Calculated properties

MgIn₂O₂Cl₄ (C2/m, monoclinic) was studied in r²SCAN, where its electron effective mass equals 0.47 electron masses.
Within r²SCAN, Ca3H2S2 (R-3m) is found to have a formation energy of -1.67 eV per atom.
Lu₂TeO₆ (P321, trigonal) was studied in r²SCAN, where its magnetic moment equals 0.00 μB per atom.
the CsLiIr₄Si₄ (001) surface (P4mm, tetragonal) (different surface termination) was studied in PBE, where its surface energy equals 0.43 J/m².
the half-Heusler ZrIrSb (110) surface was studied in r2SCAN+rVV10, where its semilocal ionisation energy equals 4.44 eV and its semilocal electron affinity equals 2.75 eV.
In the lab, KSiH3 (Pnma) shows a volume of 16.26 Å³/atom (diffraction). Within r²SCAN, KSiH3 (R3m) is found to have a volume of 18.4 Å³ per atom.
Within LDA, (2/3 ML H + 1/3 ML I)/Si(111) under an applied strain of −2.5% is found to have a grafting energy of -0.286 eV per site, an ionisation potential of 4.82 eV and an electron affinity of 4.63 eV.
CsInZr2O6 (C2/m) was studied in r2SCAN+rVV10, where its density equals 5.14 g/cm³, its energy above competing phases equals 43 meV/atom and its cohesive energy equals 6.21 eV/atom.
Within PBE, the SrAu₃Ge (100) surface (P4/nmm, tetragonal) is found to have a surface energy of 0.55 J/m².
MgRhAs (Pnma, orthorhombic) was studied in r²SCAN, where its formation energy equals -0.64 eV per atom.
Within r²SCAN, ZrMoRu₂P₂ (P2₁/m, monoclinic) is found to have a volume of 14.3 Å³ per atom.
Cs₂LiScI₆ (P3̄m1, trigonal) was studied in r2SCAN+rVV10, where its volume equals 39.7 Å³ per atom.
Within r²SCAN, Gd₂C₂I (C2/m, monoclinic) is found to have a density of 7.25 g/cm³, an energy above competing phases of 14 meV/atom, a cohesive energy of 5.70 eV/atom and a states at Fermi level of 0.26 per eV per atom.
the KHgBi (0001) surface (P6₃/mmc, hexagonal) was studied in r2SCAN+rVV10, where its surface energy equals 0.35 J/m².
Within G0W0 from r2SCAN, Li3MgTaO5 (P-1) is found to have a least direct gap by G0W0 from r2SCAN of 6.98 eV and an excess of the least direct gap over the band gap by G0W0 from r2SCAN of 0.10 eV.
CeIrSb (Pnma, orthorhombic) was studied in PBEsol, where its volume equals 21.3 Å³ per atom.
Within PBE surface energies in the Wulff construction, TiN (B₁) at nitrogen richness 0.4 is found to have a share of {100} facets of 100 %.
the rhombohedral BiI₃ (011̄5) surface was studied in optB86b-vdW, where its surface energy equals 0.21 J/m².
Within r2SCAN+rVV10, ReO₃F (Cmc2₁, orthorhombic) is found to have a formation energy of -1.83 eV per atom.
Within r2SCAN+rVV10, LiSnIO₆ (P312, trigonal) is found to have a calculated band gap of 1.52 eV.
ordered LaI₁.₅Br₁.₅ (P6̄, hexagonal) was studied in HSE06, where its calculated band gap equals 3.76 eV.
VV⁰ in 3C-SiC with side C at (+1.5, +1.5, 0)% strain, 2.2% ¹³C and 0.8% ²⁹Si was studied in PBE (216 sites) and PyCCE, where its contact coupling a of ¹³C at C1 equals 49.2 MHz, its nuclear memories per centre equals 0.465 and its Ramsey time T2* equals 1.53 µs.
Zr₂TlP (R3̄m, rhombohedral) was studied in r2SCAN+rVV10, where its magnetic moment equals 0.00 μB per atom.
Interstitial H in YbCu₄Ag (F4̄3m, cubic) was studied in r²SCAN, where its binding energy of one added H atom equals -0.12 eV, its volume that one added H atom takes up equals 3.5 Å³ and its change of the cell's net moment with one H atom added equals 0.00 μB.